{"formula": "zirconium tungsten carbide (Zr4WC5)", "sg": "R-3m", "case": "-1.2% uniaxial strain along [0001]", "xc": "CHGNet 0.3.0 (machine-learned potential)", "volume per atom [Å³ per atom]": 12.5}
{"formula": "Pb2HfZrO6", "sg": "I4/m", "xc": "PBE", "direction-averaged hole mass mh (harmonic mean) [m_e]": 0.807}
{"formula": "potassium indium selenide (KInSe2)", "sg": "I-42d", "xc": "PBEsol", "volume per atom [Å³ per atom]": 31.9, "measured": "KInSe2 (C2/c): volume = 31.17 Å³/atom (diffraction)"}
{"formula": "WMoCSi", "sg": "P3m1", "case": "+2% biaxial strain in the (0001) plane, other dimensions held", "xc": "PBEsol", "DOS within ~0.2 eV of EF [states/eV per atom]": 0.358, "Fermi-surface average of vF [10⁵ m/s]": 4.210, "strain energy [meV atom⁻¹]": 17.87, "average of the two in-plane principal stresses (tension taken as positive) [GPa]": 11.38}
{"formula": "indium sulfide (InS)", "case": "atomically thin sheet, on the lattice of InSe", "xc": "PBEsol", "remark": "without LO-TO splitting", "highest Γ-point phonon frequency [1/cm]": 266}
{"formula": "Cd3Zn3Se2Te4", "sg": "P3m1", "xc": "PET-MAD-S 1.6 (machine-learned potential)", "Hill-averaged shear modulus GH [GPa]": 17.31, "Hill Young's modulus EH [GPa]": 45.94, "C11 [GPa]": 70.37, "C12 [GPa]": 29.70, "C13 [GPa]": 29.43, "C33 [GPa]": 81.88}
{"formula": "rock-salt HfC", "sg": "Fm-3m", "case": "-1.6% biaxial strain in the (001) plane", "xc": "r2SCAN", "computed bandgap [eV]": 0.00}
{"formula": "YInSe2Cl2", "case": "atomically thin sheet, on the lattice of YInTe2Cl2", "xc": "GLLB-SC", "computed bandgap [eV]": 4.13}
{"formula": "Bi2RuAlO6", "sg": "P4/mmm", "xc": "MACE-MPA-0 (machine-learned potential)", "remark": "without LO-TO splitting", "highest Γ-point phonon frequency [1/cm]": 674}
{"formula": "Nb3AlC2N2", "sg": "Cm", "xc": "PET-OMat-S (machine-learned potential)", "Hill-averaged shear modulus GH [GPa]": 108.2, "Hill Young's modulus EH [GPa]": 282.9, "Poisson's ratio from the Hill-averaged bulk and shear moduli": 0.307, "longitudinal wave speed cL in a polycrystal [km s⁻¹]": 7.608, "transverse elastic wave velocity in the polycrystal [km s⁻¹]": 4.011, "Debye temperature derived from elastic moduli [K]": 599.6}
{"formula": "ZnSiN2", "sg": "R3m", "case": "at 9 GPa", "xc": "HSE06@PBE", "computed direct band gap [eV]": 2.441}
{"formula": "Fe2CoPd", "sg": "Amm2", "xc": "LDA", "DOS within ~0.4 eV of EF [states/eV per atom]": 1.066, "spin polarisation near the Fermi level [%]": -52.89, "maximum atom-resolved spin moment [μ_B]": 2.777}
{"formula": "Li3PS4", "sg": "I-42m", "case": "at 5 GPa", "xc": "PBE", "direction-averaged hole mass mh (harmonic mean) [m_e]": 1.194}
{"formula": "Zn7HgSe6Te2", "sg": "Amm2", "xc": "PET-OMAD-S (machine-learned potential)", "volume per atom [Å³ per atom]": 24.5}
{"formula": "yttrium scandium aluminum oxide (Y2ScAlO6)", "sg": "P4/mmm", "xc": "PBE", "average electron effective mass [m_e]": 0.49}
{"formula": "indium aluminum nitride (In2AlN3)", "sg": "P-3m1", "xc": "HSE06+D3(BJ)", "computed bandgap [eV]": 2.27}